DFT results

Crystal & Space group & Method & Theoretical minimum direct band gap [eV] & lab value \\
\hline
Cu3N & Pm-3m & LAK & 1.13 & Cu3N (Pm-3m): smallest direct gap = 1.77 eV (direct Tauc gap, N-rich film sputtered in N2+Ar at 3.5 Pa, surface oxidised, transmission) \\
orthorhombic K$_{3}$SbS$_{4}$ & - & r2SCAN0 & 4.47 & - \\
CaTa4O11 & P6322 & r2SCAN & 4.16 & band gap = 4.5 eV (optical transmission) \\
NiPS3 & C2/m & r2SCANh & 2.85 & optical gap = 1.8 eV (roughly, the onset of absorption above weak d–d peaks, between 10 and 400 K, by spectroscopic ellipsometry, on a single crystal) \\